First-principles data

## orthorhombic CaVO3
PET-OMAD-S (machine-learned potential) results
mean atomic volume: 10.4 Å³/atom

## Sr2RhH5 (space group I4mm)
r²SCAN results
mean atomic volume: 13.8 Å³/atom

## Zr4N2O5 (space group I4cm), +2% biaxial strain in the (110) plane
r²SCAN results
mean atomic volume: 12.2 Å³/atom

## CoPtCu5 (space group R3m), +2.4% biaxial strain in the (0001) plane
HSEsol results
mean atomic volume: 12.5 Å³/atom

## AlGaTe2 (space group Cm)
r2SCAN+D3(BJ) results
mean atomic volume: 30.9 Å³/atom

## Lu3Si5N9O (space group Pbcm)
GGA-PBEsol results
mean atomic volume: 11.5 Å³/atom

## La2Al2Pb3Ge (space group P3m1), +0.8% uniaxial strain along [11-20]
GGA-PBEsol results
mean atomic volume: 27.5 Å³/atom

## C18H10Cl2N2O4 (space group P21/c), at 4 GPa
PET-MAD-S 1.6+D3(BJ) (machine-learned potential) results
mean atomic volume: 8.7 Å³/atom
observed: C18H10Cl2N2O4 (P21/c) at ambient pressure: volume 10.73 Å³/atom (305 K, diffraction)

## layered LiCrO2 (space group R-3m), -0.8% uniaxial strain along [0001]
rigid-ion Morse (force field) results
remark: not the ground state
mean atomic volume: 8.7 Å³/atom
observed: unstrained LiCrO2 (R-3m): volume 8.76 Å³/atom (diffraction)

## TaNbZn4Tl2 (space group P4/mmm)
GGA-PBEsol results
mean atomic volume: 16.8 Å³/atom

## Mn2SbN (space group P-6m2)
SevenNet-0 (machine-learned potential) results
remark: not the ground state
mean atomic volume: 14.3 Å³/atom

## MgCu4Sn-type MgYNi4, -2% uniaxial strain along [110]
GGA-PBEsol results
mean atomic volume: 13.6 Å³/atom